Computed values

BaLuInBr6 (P-31c) by PBE → formation energy per atom -1.71 eV per atom
LiC (Immm) by r²SCAN → incompressibility 44 GPa [measured: bulk modulus 39 GPa (powder, synchrotron XRD in a diamond anvil cell)]
CoMgLa₂ (Pnma, No. 62) by r²SCAN → formation energy per atom 0.04 eV per atom
Mn3Co4Si (Im-3m) by r²SCAN → ρ 7.95 g/cm³, cohesion energy 4.44 eV per atom, total DOS at the Fermi energy 0.43 per eV per atom
Li4IrN2 (Immm) by r²SCAN → atomic volume 12.8 Å3/atom
VSi₂O₆ (C2/m, No. 12) by r2SCAN+rVV10 → formation energy per atom -2.88 eV per atom
β-Na₂S₂ by HSE06 → calculated direct band gap 2.34 eV
NiV₂C₂ (I4/mmm, No. 139) by r²SCAN → modulus of rigidity 149 GPa, E 375 GPa
K5Mo3Re8O31 (Amm2) by r²SCAN → decomposition energy (negative if stable) 52 meV atom⁻¹
α-LiNH2 (I-4) by HSE06 → calculated direct band gap 5.07 eV
HfSn2O6 (Pnnm) by an optimally tuned hybrid with spin-orbit coupling → calculated electronic band gap 4.44 eV
Bi₂DyO₄Cl (P4/mmm, No. 123) by r2SCAN+rVV10 (remark: 4f levels left out) → calculated electronic band gap 1.79 eV
AgCuF3 (I4/mcm) by r²SCAN → maximum on-site magnetic moment 0.77 Bohr magnetons, magnetization 0.19 T, unsigned degree of spin polarisation at EF 100 %, E(lowest non-FM order) − E(FM) 29 meV per magnetic atom
CoMnSrSi₂ (P4/mmm, No. 123) by r²SCAN → formation energy per atom -0.43 eV per atom
LuAuGe (F-43m), compare: structure by LDA → LDA equilibrium volume 20.78 Å3/atom, E_f (LDA) -0.765 eV per atom [measured: LuAuGe (P63mc): volume 19.68 Å³/atom (diffraction)]
PdReTa₂ (P4/mmm, No. 123) by PBE → formation energy per atom -0.23 eV per atom
Pa3Ir3Sb4 (I-43d) by HSE06 → calculated direct band gap 1.21 eV
LiSi (I4₁/a, No. 88) by r²SCAN → ρ 1.87 g/cm³, decomposition energy (negative if stable) -8 meV atom⁻¹, cohesion energy 3.33 eV per atom [measured: density 1.852 g/cm³]
Fe₂SrF₆ (C2/c, No. 15) by r2SCAN+U → maximum on-site magnetic moment 3.45 Bohr magnetons, magnetization 0.70 T, E(lowest non-FM order) − E(FM) 1 meV per magnetic atom
BaBeGe2Te6 (P1) by r²SCAN → net spin moment 0.00 Bohr magnetons per atom
Na3Tl(PO4)2 (C2/m) by r²SCAN → calculated direct band gap 2.80 eV
V₅SiB₂ T2 phase by r²SCAN → atomic volume 11.1 Å3/atom [measured: volume 11.38 Å³/atom (diffraction)]
Na3AgS2 (Ibam) by r²SCAN → atomic volume 23.0 Å3/atom [measured: volume 23.06 Å³/atom (diffraction)]
ScCuS₂ (R3m, No. 160) by r²SCAN → incompressibility 89 GPa
PbF2 (P63/mmc) by r2SCANh → calculated electronic band gap 5.26 eV [measured: PbF2 (cubic, Fm-3m): band gap 5.0 eV]
Ca2CuUO6 (P2/m) by r2SCAN+U → atomic volume 12.3 Å3/atom
MgBaNH (R-3m, No. 166) by r²SCAN → atomic volume 16.9 Å3/atom
Ni₇Ta₇B₂P₅ (Amm2, No. 38), element: Ni, temperature: 1200, vacancies: 2 by PET-MAD, by classical dynamics (remark: an upper limit) → base-10 logarithm of the nickel tracer diffusivity D* (or its upper bound) at 1200 K and 2% vacancies on the Ni sublattice, by MD using a universal MLIP -7.94 cm²/s
Cu₃Mo₂O₁₀H₂ (P-1, No. 2) by r²SCAN → net spin moment 0.00 Bohr magnetons per atom
Al₂NiSc (Cmcm, No. 63) by r²SCAN → incompressibility 114 GPa
NiLiPO₄ (Pc, No. 7) by r2SCAN+U → ρ 3.29 g/cm³, decomposition energy (negative if stable) 96 meV atom⁻¹
Zn3MnS4 (Pmc21) by r²SCAN → atomic volume 20.0 Å3/atom